Simulation summary

Calculations on the (11-20) surface of In2GaAlN4 (R3m) (6.7 Å film) with PBE yield a CBM depth below vacuum of 4.4 eV.
With LDA, we obtain for the (100) surface of HfWO4 (P-1) (10.0 Å film) a CBM depth below vacuum of 3.6 eV.
Calculations on the (11-20) facet of rhombohedral MgZnSe2 (R3m) (film thickness 6.1 Å) with PBE+D3(BJ) yield a CBM depth below vacuum of 3.5 eV.
With PBEsol, we obtain for the (11-20) facet of trigonal AgGaSeTe (P3m1) (film thickness 5.8 Å) (remark: doubtful: the cells may differ in a second way, such as a distortion that only some of them made, so their differences needn't come from the stated change) a CBM depth below vacuum of 4.4 eV.
With PBE, we obtain for the (100) surface of LaLuO3 (Pnma) (5.9 Å film) a CBM depth below vacuum of 2.1 eV.
Calculations on the (11-20) facet of trigonal In3PAs2 (P3m1) (film thickness 4.3 Å) with HSEsol yield a CBM depth below vacuum of 3.4 eV.
With PBEsol, we obtain for the (100) facet of orthorhombic TaNbO5 (Pmn21) (film thickness 3.8 Å) a CBM depth below vacuum of 3.8 eV.
With optB88-vdW, we obtain for a 2D sheet of orthorhombic SnO (Pmn21) (2-layer slab) a CBM depth below vacuum of 3.0 eV. When SnO (P4/nmm) is measured, the electron affinity is 3.8 eV (printed film about 4 nm thick, UPS).
With vdW-DF-cx, we obtain for the (11-20) facet of delafossite CuInO2 (film thickness 8.4 Å) a CBM depth below vacuum of 4.4 eV.
With HSE06@PBE, we obtain for a 2D sheet of trigonal Ga2SeS (P3m1) (3-layer slab) (remark: doubtful) a CBM depth below vacuum of 3.8 eV.
Calculations on the (100) facet of tetragonal In4GaAs2Bi3 (I-4m2) (film thickness 4.6 Å) with PBE yield a CBM depth below vacuum of 4.2 eV.
With PBE+D3(BJ), we obtain for a 2D sheet of β-InSe (P63/mmc) (2-layer slab) a CBM depth below vacuum of 4.6 eV. Experimentally, InSe (layered, R3m) has an electron affinity of 4.45 eV (few layers).
With HSE06, we obtain for a Zr atom occupying a Hf lattice site (ZrHf) in a sheet of HfNCl (1 in every 8 substituted) a CBM depth below vacuum of 4.1 eV.
Calculations on the (110) surface of anatase-type ZrO2 (I41/amd) (5.7 Å film) with PBEsol yield a CBM depth below vacuum of 2.8 eV. In experiments on ZrO2 (phase not stated), the electron affinity is 2.4 eV.
With HSE06, we obtain for the (100) surface of LiMgAs (P4/nmm) (11.8 Å film) a CBM depth below vacuum of 3.6 eV.
With rSCAN, we obtain for the (110) facet of zinc-blende GaSb (film thickness 13.2 Å) a CBM depth below vacuum of 4.2 eV. As measured, the (110) surface of GaSb (F-43m) has an electron affinity of 4.06 eV (single crystal, (110) face, photoelectric threshold minus gap).
Calculations on the (11-20) facet of wurtzite GaN (P63mc) (film thickness 8.0 Å) with WC yield a CBM depth below vacuum of 4.0 eV. As measured, GaN (P63mc) has an electron affinity of 4.1 eV (n-type).
Calculations on the (111) facet of diamond cubic Si (Fd-3m) (9.4 Å layer with hydrogen surface passivation) with HSE06@PBE yield a CBM depth below vacuum of 3.4 eV.
With PBE, we obtain for the neutral Se vacancy (VSe) (site 2 of 3) in a sheet of GaSe (36-site supercell) a CBM depth below vacuum of 3.9 eV.
With optB88-vdW, we obtain for the (11-20) surface of SnGeSeTe (R3m) (8.5 Å film) a CBM depth below vacuum of 4.3 eV.
With r²SCAN, we obtain for the (11-20) facet of β-NaS (film thickness 11.2 Å) a CBM depth below vacuum of 2.7 eV.
Calculations on the (10-10) facet of wurtzite GeC (14.0 Å layer with hydrogen surface passivation) with PBEsol yield a CBM depth below vacuum of 1.9 eV.
With PBEsol, we obtain for the (010) facet of monoclinic SnSiO4 (Pc) (film thickness 16.0 Å) a CBM depth below vacuum of 5.6 eV.
Calculations on the (10-11) surface of ilmenite TiFeO3 (R-3) (8.3 Å film) with HSEsol (remark: doubtful: this k-mesh is coarse for a metal) yield a CBM depth below vacuum of 3.5 eV.
Calculations on the (100) facet of orthorhombic CsSrBr3 (Pnma) (film thickness 16.8 Å) with PBEsol yield a CBM depth below vacuum of 2.5 eV.
Calculations on the (11-20) facet of trigonal In2AsP (P3m1) (film thickness 6.3 Å) with r2SCAN+rVV10 yield a CBM depth below vacuum of 4.2 eV.
With optB88-vdW, we obtain for the (010) facet of monoclinic GaAl2P3 (Cc) (film thickness 17.5 Å) a CBM depth below vacuum of 4.4 eV.
Calculations on the (10-10) facet of cinnabar-type HgSe (P3121) (film thickness 9.8 Å) with PBEsol yield a CBM depth below vacuum of 4.6 eV.
Calculations on the (010) facet of orthorhombic Ta2O5 (Cmmm) (film thickness 13.0 Å) with RPBE yield a CBM depth below vacuum of 4.4 eV. When Ta2O5 (phase not stated) is measured, the electron affinity is 3.3 eV.
With r²SCAN, we obtain for the (11-20) facet of alpha-NaFeO2 (R-3m) (film thickness 6.1 Å) (remark: not the ground state) a CBM depth below vacuum of 1.8 eV.
With PBEsol, we obtain for the (101) facet of tetragonal Bi2O2Te (I4/mmm) (film thickness 7.6 Å) a CBM depth below vacuum of 3.2 eV.
Calculations on the (001) facet of monoclinic Al4SiO8 (C2/m) (film thickness 14.8 Å) with PBE yield a CBM depth below vacuum of 4.0 eV.